Formula, Symmetry, System, Method, Result, expt.
rhombohedral Si7C3Ge4, R3m, -, PET-OMat-S (machine-learned potential), mean atomic volume 16.4 Å3/atom, -
W2SSe3, Pmn21, -, rev-vdW-DF2, mean atomic volume 20.0 Å3/atom, -
tetragonal zirconia (ZrO2), P4_2/nmc, -, MACE-MPA-0+D3(BJ) (machine-learned potential), mean atomic volume 11.5 Å3/atom, volume = 11.13 Å³/atom (diffraction)
tetragonal KBa4Sb3O, I4/mcm, "under biaxial strain of -2.25% in the (010) plane, other dimensions fixed", SevenNet-l3i5 (machine-learned potential), "strain energy per atom 6.566 meV/atom; average in-plane normal stress (+ tensile, − compressive) -1.290 GPa", -